BaMg2LaFe (space group P4/mmm) by SevenNet-l3i5 (machine-learned potential) -> G_VRH 10.77 GPa, Young's modulus (Voigt–Reuss–Hill average) 29.28 GPa, elastic constant C11 67.31 GPa, elastic constant C12 8.07 GPa, elastic constant C13 11.89 GPa, elastic constant C33 126.8 GPa
SSeSn (space group R3m, rhombohedral) by SCAN+rVV10 (remark: doubtful: it relaxed to a cell whose proportions differ from the given one's by over 8%) -> calculated electronic band gap 0.2 eV [lab value: SSeSn (alloy, P-3m1): band gap 1.59 eV (nanostructure, diffuse reflectance)]